Calculated properties

Calculations on MnP-type WP (Pnma) (-2% uniaxial strain along [100]) with r2SCAN+SOC yield a computed energy band gap of 0.00 eV. Experiment gives unstrained WP (Pnma) a band gap of 0 eV (a metal, no gap).

With DFT-HSE06, we obtain for MgBeGe$_{2}$P$_{4}$ (I$\bar{4}$, #82) (ε$_{biax}$ = -1.2% in the (001) plane) a computed energy band gap of 1.89 eV.

Calculations on V$_{2}$Pd (P4/nmm, #129) with DFT (LDA) yield a computed energy band gap of 0.00 eV.

Calculations on CsRbH$_{2}$Se$_{2}$ (P1, #1) with DFT-HSE06 yield a computed energy band gap of 3.62 eV.

Calculations on MgNi$_{3}$Sc$_{4}$ (Im$\bar{3}$m, #229) with DFT-PBEsol yield a computed energy band gap of 0.00 eV.

With HSE12, we obtain for Ti$_{2}$ZnAl (I4/mmm, #139) a computed energy band gap of 0.00 eV.

Calculations on Zn4S3Se (R3m) with DFT-r2SCAN yield a computed energy band gap of 2.14 eV.

Calculations on LaAgOSe (P4/nmm) (-2% uniaxial strain along [001]) with DFT-HSE06 yield a computed energy band gap of 2.17 eV.

Calculations on MgTi$_{2}$Ir$_{3}$ (P4/mmm, #123) with HISS yield a computed energy band gap of 0.00 eV.

Calculations on PdTe$_{5}$ (Cmmm, #65) (at p = 1.5 GPa) with rVV10 yield a computed energy band gap of 0.00 eV.

Calculations on PdAu2In (Fm-3m) with LDA (VWN) yield a computed energy band gap of 0.00 eV.

With r2SCAN+D3(BJ)+SOC, we obtain for Sc3In3Ga2N8 (P2/m) (-1.2% biaxial strain in the (010) plane) a computed energy band gap of 1.89 eV.

Calculations on LaYO2H2 (P-4m2) with DD-RSH-CAM yield a computed energy band gap of 5.30 eV.

With rVV10, we obtain for TaW$_{2}$MoCo$_{2}$ (Fmm2, #42) a computed energy band gap of 0.00 eV.

Calculations on Hg₆SeSTe₄ (#5) with DFT-HSE06 yield a computed energy band gap of 1.55 eV.

Calculations on In$_{2}$Al$_{2}$P$_{3}$As (Fmm2, #42) with Hartree-Fock yield a computed energy band gap of 7.17 eV.

With DFT-HSE06, we obtain for Cs$_{2}$AgScBr$_{6}$ (Fm$\bar{3}$m, #225) a computed energy band gap of 4.14 eV.

With HISS, we obtain for A15 V$_{3}$Ge (Pm$\bar{3}$n, #223) (uniaxial strain ∥ [110]: +2.4%) a computed energy band gap of 0.00 eV. When unstrained V3Ge (A15, Pm-3n) is measured, the band gap is 0 eV (a metal, no gap).

Calculations on TiGaB (P$\bar{6}$m2, #187) (ε$_{biax}$ = +0.5% in the (0001) plane) with DFT-HSE06 yield a computed energy band gap of 0.00 eV.

With HSE12s, we obtain for Hf$_{2}$ZnN (P6$_{3}$/mmc, #194) a computed energy band gap of 0.00 eV.

Calculations on 1T-TiSe2 (P-3m1) (+1.2% uniaxial strain along [11-20]) with vdW-DF3-opt2 yield a computed energy band gap of 0.00 eV. Experimentally, unstrained TiSe2 (1T, normal state (1x1x1), P-3m1) has a band gap of 0.07 eV (300 K, earlier equilibrium experiments).

Calculations on Hf$_{4}$Au$_{4}$InGa$_{3}$ (P$\bar{4}$3m, #215) (at p = 4 GPa) with DFT-PBEsol yield a computed energy band gap of 0.53 eV.

With evGW0@r2SCAN, we obtain for BaAg$_{2}$GeSSe$_{3}$ (P1, #1) (uniaxial strain ∥ [100]: +1%) a computed energy band gap of 1.38 eV.

With DFT-HSE06, we obtain for MgAl2GeN4 (I-42m) a computed energy band gap of 4.74 eV.